Formula  Space group  System  Method  Remark  Result  experiment
Ir7Cd  Immm, orthorhombic  -  PET-MAD-S 1.6 (machine-learned potential)  -  volume 14.7 Å³/atom  -
ZrAuZn2  F-43m, cubic  -  DFT (PBEsol)  -  elastic constant C44 46.48 GPa; Poisson's ratio (Hill average) 0.407; longitudinal speed of sound in a polycrystal 3.996 km/s; transverse speed of sound in a polycrystal 1.581 km/s; elastic Debye temperature 209.2 K  -
Ca3Ga2O6  I4/mmm  N substituting for O (2-fold site), 16.7% N  TM  -  net spin moment of the cell 1 μB; largest spin moment on one atom 0.564 μB  -
NpN  Fm-3m, cubic  -  BEEF-vdW  -  density of states within about 0.4 eV of the Fermi level 1.923 states/eV per atom; spin polarisation near the Fermi level 69.37 %; largest spin moment on one atom 3.192 μB  ordered moment = 1.4 μB (polycrystal, for Np)
HfO2 (100)  Pmn21, orthorhombic  5.1 Å film  MS1  -  calculated smallest direct gap 3.293 eV  bulk HfO2 (phase not stated): smallest direct gap = 5.9 eV
La6Sn2NO  Fm-3m, cubic  C_{O}, 1 in 4  SOGGA  doubtful: it includes the strain energy of another functional's geometry  substitution energy 5.95 eV  -
ZrPdAg  P4/nmm, tetragonal  -  v2-sregTM  -  density of states within about 0.4 eV of the Fermi level 0.633 states/eV per atom  -
MgCd2ZnSe4  P3m1, trigonal  -  WC  -  calculated widest gap near the Fermi level 0.815 eV; calculated gap between filled and empty levels 0.815 eV  -
Sr2Cu6As5  I4/mmm, tetragonal  Va_{Cu} (q = 0) (4-fold site), 26-atom cell  r2SCAN meta-GGA  -  density of states within about 0.4 eV of the Fermi level 0.261 states/eV per atom  -
ZnMnSiO5  P-1, triclinic  Ta_{Mn} (site 1 of 2), 1 in 4  HSE06 hybrid DFT  not the ground state; doubtful: it includes the strain energy of another functional's geometry  substitution energy -5.02 eV  -
LaYBi2 (11-20)  R-3m, rhombohedral  4.5 Å film  HSE06 hybrid DFT  -  electron affinity 3.25 eV  -
ScSbSe2Te  Cm, monoclinic  nanosheet, 1 layer  DFT-LDA  doubtful  ionization energy 5.05 eV  -
Ba3Au2Zn2P4  P-3m1, trigonal  -  DFT-LDA  -  density of states within about 0.4 eV of the Fermi level 0.192 states/eV per atom  -
Sr2SnO4  P42/ncm  Bi substituting for Sr, 1 in 8  r2SCAN meta-GGA  -  lattice constant a 5.837 Å; lattice constant c 12.54 Å; mean distance from the doped site to its 7 nearest neighbours 2.610 Å; change in volume per atom 2.540 %  -
Ca2MnSnSe4  P2/m, monoclinic  Sn_{Se} (q = 0) (next to 3 Ca, 1 Mn and 2 Sn), 32-atom cell  r2SCAN+rVV10  doubtful: the run may have ended in a false, metastable or unconverged electronic or spin state  net spin moment of the cell 22 μB  -
Sc2Zr2O7 (110)  C2/m, monoclinic  5.3 Å film  r2SCAN+rVV10  -  ionization energy 6.91 eV  -
Ta5NbMo6  Immm  (001) surface, 20.3 Å film  r2SCAN meta-GGA  -  mean distance to the nearest neighbour 2.757 Å; distance between the film's outermost nuclei 18.13 Å; shortest distance between two atoms 2.702 Å  -
Ag2InBS4  I-4, tetragonal  -  DFT (PBEsol)  -  formation energy -0.37 eV/atom  -
Sc3Te4  Pbam, orthorhombic  S_{Te} (4-fold site), 1 in 16  r2SCAN+SOC  doubtful: it includes the strain energy of another functional's geometry  substitution energy -1.05 eV  -
Mg3ScPt12  P4/mmm, tetragonal  -  HSE06 hybrid DFT  -  density of states within about 0.4 eV of the Fermi level 0.613 states/eV per atom  -
MnAuSe4  P2/m, monoclinic  Cd_{Mn}, 12.5% Cd  r2SCAN meta-GGA  -  density of states within about 0.4 eV of the Fermi level 0.356 states/eV per atom; spin polarisation near the Fermi level -15.25 %; net spin moment of the cell 18.16 μB; largest spin moment on one atom 3.111 μB  -
V2Al3 (110)  P4/m, tetragonal  8.5 Å film  HISS  -  work function 3.97 eV  -
Zr3GeO8  I-42m, tetragonal  Mo_{Ge}, 1 in 4  r2SCAN meta-GGA  -  calculated widest gap near the Fermi level 2.076 eV; calculated gap between filled and empty levels 1.890 eV  -
Ti3W4  Fmm2, orthorhombic  -  EAM (force field)  doubtful: the cell is unstable against strain in DFT  bulk modulus 189 GPa  -
Sc3ZnAl3Si2 (10-10)  P-62m, hexagonal  11.6 Å film  MACE-MPA-0 (machine-learned potential)  -  surface energy 1.40 J/m2  -
ZrGa2Al  I-4m2, tetragonal  -  HSE06 hybrid DFT  doubtful: it includes the strain energy of another functional's geometry  formation energy -0.56 eV/atom  -
YScN2 (10-10)  R-3m, rhombohedral  3.8 Å film  r2SCAN+SOC  -  ionization energy 3.57 eV  -
ZrS3  P21/m  -  rVV10  -  lattice constant a 5.194 Å; lattice constant b 3.674 Å; lattice constant c 9.048 Å  a = 5.111, b = 3.618, c = 8.973 Å (powder XRD at room temperature, on the paper's own axes)
Ba3Sr2Ca  Cmmm, orthorhombic  Ba_{Sr} (q = 0), 24-atom cell  r2SCAN meta-GGA  -  density of states within about 0.4 eV of the Fermi level 1.430 states/eV per atom  -
BaNiGa2  R-3m  (10-10) surface, 7.2 Å film  BEEF-vdW  doubtful: it includes the strain energy of another functional's geometry  surface energy 0.85 J/m2  -
MAX-phase Ti2GaN (10-10)  -  10.3 Å film  HSE06 hybrid DFT  doubtful: it includes the strain energy of another functional's geometry  surface energy 2.78 J/m2  -
Pt4Ni5  -  (100)-cut slab, about 8 Å thick ({110} on the underlying cubic axes), with Cu for the outermost Ni  r2SCAN meta-GGA  -  net magnetic moment 0.39 μB/atom  -